DFT results

GGA-PBEsol run on Ti2Co3Al (Cmmm) finished: compression modulus = 184 GPa
PET-OMat-S (machine-learned potential) run on Ta₇VCr₂Mn₂ (I4mm, tetragonal) finished: compression modulus = 206 GPa
GGA-PBEsol run on Hf₂Au₃ (I4/mmm, tetragonal) finished: compression modulus = 168 GPa
HSE03 run on CaNiCu₄ (P6̄m2, hexagonal) finished: compression modulus = 92 GPa
GGA-PBEsol run on Ag₆Au₂Al (Immm, orthorhombic) finished: compression modulus = 131 GPa
r²SCAN run on Sr₃Zn₃SiGe₂ (R32, rhombohedral) finished: compression modulus = 53 GPa
r²SCAN run on Co₂ZrGe₂ (Fmmm, orthorhombic) finished: compression modulus = 176 GPa
HSE run on SrCaRuH6 (F-43m) finished: compression modulus = 56 GPa
PET-OMat-S (machine-learned potential) run on SnGe₃Se₃Te (Cm, monoclinic) finished: compression modulus = 33 GPa
SevenNet-0 (machine-learned potential) run on Co₃Ni₃In₂ (Fmmm, orthorhombic) finished: compression modulus = 159 GPa
GGA-PBEsol run on Sr₂Pd₃ZnSi₄ (P4̄m2, tetragonal) finished: compression modulus = 102 GPa
GGA-PBEsol run on V5Al3 (I-4m2) finished: compression modulus = 163 GPa
SevenNet-l3i5 (machine-learned potential) run on Sn₂Ge₂Si₃C (Pm, monoclinic) finished: compression modulus = 67 GPa
PET-OMat-S (machine-learned potential) run on YMnC₂ (P6₃/mmc, hexagonal) finished: compression modulus = 125 GPa
GGA-PBEsol run on CuIn₂ (Fm3̄m, cubic) finished: compression modulus = 70 GPa
PET-OMat-S (machine-learned potential) run on CsSnSb (P6₃mc, hexagonal) finished: compression modulus = 20 GPa
DFT-LDA run on Rb₂K₂AuBr₂Cl (P2/m, monoclinic) finished: compression modulus = 22 GPa
MACE-MPA-0 (machine-learned potential) run on Ta₄Nb₃C₇ (R3̄m, rhombohedral) finished: compression modulus = 363 GPa
HSE run on Be₂Si₂AsP₃ (C2, monoclinic) finished: compression modulus = 97 GPa
PET-OMat-S+D3(BJ) (machine-learned potential) run on AlGa4N3As2 (P1) finished: compression modulus = 115 GPa
GGA-PBEsol run on Zn2Ge3O8 (C2/m) finished: compression modulus = 161 GPa
SevenNet-l3i5+D3(BJ) (machine-learned potential) run on Cs₂AgCoI₅Cl (Cm, monoclinic) finished: compression modulus = 13 GPa
AM05 run on lead metasilicate (Pm3̄m, cubic) finished: compression modulus = 224 GPa; vs lab value: PbSiO3 (P2/c): bulk modulus = 52 GPa (synchrotron X-ray diffraction in a diamond anvil cell with helium)
PET-MAD-S 1.6 (machine-learned potential) run on Au₈In (C2/m, monoclinic) finished: compression modulus = 111 GPa
GGA-PBEsol run on FeNi₄ (I4/m, tetragonal) finished: compression modulus = 224 GPa
GGA-PBEsol run on Hf₆AlAs₂ (P6̄2m, hexagonal) finished: compression modulus = 137 GPa
GGA-PBEsol run on RhNiCuZn (F4̄3m, cubic) finished: compression modulus = 196 GPa
GGA-PBEsol run on Ti₂W₅C₃N₄ (P3m1, trigonal) finished: compression modulus = 354 GPa
MEAM (force field) run on Pt₃Cu₂ (R3̄m, rhombohedral) finished: compression modulus = 210 GPa
GGA-PBEsol run on 9R-barium metasilicate finished: compression modulus = 147 GPa
PET-OMat-S (machine-learned potential) run on Ag₂AlGaSSe₃ (P1, triclinic) finished: compression modulus = 52 GPa
SevenNet-0 (machine-learned potential) run on Mg₂MoWN₄ (C2/m, monoclinic) finished: compression modulus = 262 GPa